How well do first-principles methods describe perovskite GdMnO3?

### Bulk modulus
| source | value | notes |
|---|---|---|
| r2SCAN+U | 165 GPa | calculated |
| r2SCAN meta-GGA | 164 GPa | calculated |
| r2SCAN+U+rVV10 | 172 GPa | calculated |
| lab | 175 GPa | orthorhombic perovskite, 300 K, synchrotron powder XRD in DAC |

### Band gap
| source | value | notes |
|---|---|---|
| DFT-LDA | 0.00 eV | calculated |
| revPBE+D3 | 0.00 eV | calculated |
| PBE0 | 2.95 eV | calculated |
| DFT (PBE) | 0.10 eV | calculated |
| HSEsol | 2.06 eV | calculated |
| r2SCANh | 1.35 eV | calculated |
| PBE+U | 0.57 eV | calculated |
| PBE+D3 | 0.00 eV | calculated |
| HSE06 hybrid DFT | 1.80 eV | calculated |
| DFT (PBEsol) | 0.00 eV | calculated |
| r2SCAN meta-GGA | 0.17 eV | calculated |
| optB86b-vdW | 0.00 eV | calculated |
| vdW-DF2 | 0.79 eV | calculated |
| r2SCAN+D4 | 0.12 eV | calculated |
| lab | 1.2 eV | optical gap, roughly, taken as an indirect gap, at an unstated temperature, from a Tauc plot of absorption, on a sol-gel sample |